Y2AsN (space group P4/mmm) (at 10 GPa) was studied in r2SCAN+rVV10, where its computed bandgap equals 0.00 eV.

orthorhombic Fe4PtNi (space group Cmmm) was studied in DFT-LDA, where its net spin moment equals 1.73 Bohr magnetons per atom.

Within HSE, trigonal Os3As2 (space group P-3m1) is found to have an elastic stiffness c33 of 297.6 GPa, an elastic stiffness c44 of 116.2 GPa, a Voigt-Reuss-Hill Poisson ratio ν_VRH of 0.362, a vL (polycrystal) of 4.758 km s⁻¹, a polycrystalline shear wave velocity of 2.213 km s⁻¹ and a θD from the mean sound velocity of 298.9 K.

orthorhombic Li2AgAuHfS4 (space group I222) was studied in GGA-PBEsol, where its enthalpy of formation equals -0.94 eV atom⁻¹.

Within r²SCAN, tetragonal Mg4Cu3Ga (space group P4/mmm) is found to have a DOS near EF (about ±0.2 eV) of 0.272 states/eV per atom.

VMo2 (space group I4/mmm) was studied in r²SCAN (remark: without LO-TO splitting), where its top zone-centre optical mode equals 304 cm⁻¹.

indium vanadate-III (+1.5% biaxial strain parallel to (100), zero out-of-plane strain) was studied in r²SCAN, where its lowest Γ-point phonon frequency excluding acoustic modes (imaginary reported as negative) equals 109.5 cm⁻¹, its average electronic part of the relative permittivity equals 3.834 and its direction-averaged n(0) equals 1.958.

Within Stillinger-Weber (force field), Cd2Hg4STe5 (space group P3m1) is found to have an incompressibility of 46 GPa.

orthorhombic TaW3Mo2 (space group Cmm2) was studied in HSE, where its computed bandgap equals 0.00 eV.

Within PET-OMat-S (machine-learned potential), TiV2Ru (space group F-43m) (at 9 GPa) (remark: without LO-TO splitting) is found to have a top zone-centre optical mode of 292 cm⁻¹.

tetragonal Au2InAg2Sb (space group P-4m2) was studied in SOGGA, where its average volume per atom equals 21.5 Å3/atom.

orthorhombic Sc4LiCu (space group Cmmm) was studied in r²SCAN, where its DOS near EF (about ±0.2 eV) equals 0.929 states/eV per atom, its spin polarisation near the Fermi level equals 28.85 % and its maximum local spin moment equals 0.418 Bohr magnetons.

thortveitite-type Sc2Ge2O7 (space group C2/m) (+1.5% biaxial strain in the (100) plane) was studied in GGA-PBEsol, where its energy relative to the unstrained structure equals 3.024 meV atom⁻¹ and its average in-plane stress (σxx + σyy)/2 (tensile > 0) equals 2.580 GPa.

WVN (space group C2/m) was studied in GGA-PBEsol, where its vL (polycrystal) equals 6.047 km s⁻¹, its polycrystalline shear wave velocity equals 2.885 km s⁻¹ and its θD from the mean sound velocity equals 432.8 K.

hexagonal Ni2AgSn (space group P63/mmc) was studied in HSE, where its DOS near EF (about ±0.2 eV) equals 0.438 states/eV per atom.

Within MACE-MPA-0 (machine-learned potential), eta-AuSn4 (space group Ccce) ((001) biaxial strain, ε = -0.8%) is found to have an average volume per atom of 26.0 Å3/atom. In the lab, unstrained AuSn4 (Aea2) shows a volume of 24.84 Å³/atom (diffraction).

orthorhombic Lu2AlSi2 (space group Immm) was studied in r2SCAN+SOC, where its enthalpy of formation equals -0.74 eV atom⁻¹.

Within AM05, LiAu2Si (space group Fm-3m) is found to have an elastic stiffness c44 of 55.64 GPa and a Voigt-Reuss-Hill Poisson ratio ν_VRH of 0.377.

hexagonal Mg3Pt2PdGa3 (space group P-62m) was studied in AM05, where its computed bandgap equals 0.00 eV.

Within GGA-PBEsol, monoclinic Cs2TiF4Cl2 (space group C2/m) (+1.6% biaxial strain parallel to (001), zero out-of-plane strain) is found to have an energy relative to the unstrained structure of 1.062 meV atom⁻¹ and an average in-plane stress (σxx + σyy)/2 (tensile > 0) of 0.382 GPa.

rhombohedral ScBiAl2O6 (space group R3) was studied in r²SCAN, where its computed bandgap equals 3.47 eV.

monoclinic HfZrO4 (HZO) (space group Pc) ((001) biaxial strain, ε = -0.5%) was studied in GGA-PBEsol (remark: without LO-TO splitting), where its top zone-centre optical mode equals 725 cm⁻¹.

15R-silicon carbide (space group R3m) ((11-20) biaxial strain, ε = -0.8%) was studied in MACE-MPA-0 (machine-learned potential) (remark: without LO-TO splitting), where its top zone-centre optical mode equals 879 cm⁻¹. Measurements on unstrained SiC (15R, R3m) find a highest zone-centre phonon of 965 cm⁻¹ (Raman).

Within GGA-PBEsol, hexagonal RuPd5 (space group P-62m) (remark: doubtful: two programs disagree under PBEsol) is found to have a DOS near EF (about ±0.2 eV) of 1.870 states/eV per atom.

tetragonal BeCdGe2As4 (space group I-42m) (same cell size and shape as BeZnGe2As4) was studied in r²SCAN (remark: without LO-TO splitting), where its top zone-centre optical mode equals 554 cm⁻¹.

tetragonal Ag2BiGaSe4 (space group I-4) (same cell size and shape as Ag2InGaSe4) was studied in r²SCAN (remark: without LO-TO splitting), where its top zone-centre optical mode equals 251 cm⁻¹.

Li5InO4 (space group P2/m) was studied in GGA-PBEsol, where its isotropic shear modulus μ (Hill approximation) equals 59.46 GPa, its isotropic Young's modulus in the Voigt–Reuss–Hill (VRH) scheme equals 148.7 GPa, its Voigt-Reuss-Hill Poisson ratio ν_VRH equals 0.251, its vL (polycrystal) equals 6.785 km s⁻¹ and its polycrystalline shear wave velocity equals 3.914 km s⁻¹.

Cr3Co6InGa2 (space group Immm) was studied in r²SCAN, where its average distance d_avg from Ga to the 8 nearest atoms equals 2.464 Å.

orthorhombic Zr2TiNb6 (space group Fmmm) (external pressure of 6 GPa) was studied in r²SCAN, where its DOS near EF (about ±0.2 eV) equals 1.482 states/eV per atom.

Within HISS, trigonal CuIn2SnBi (space group P3m1) (same cell size and shape as AuIn2SnBi) is found to have a DOS near EF (about ±0.2 eV) of 0.415 states/eV per atom.

Within r²SCAN, tetragonal TaNiRhZn (space group I-4m2) (remark: doubtful) is found to have a ρ(300 K) of 27.0 uOhm cm.

K2Ag2ZrS4 (space group C222) was studied in HSE, where its computed bandgap equals 2.78 eV.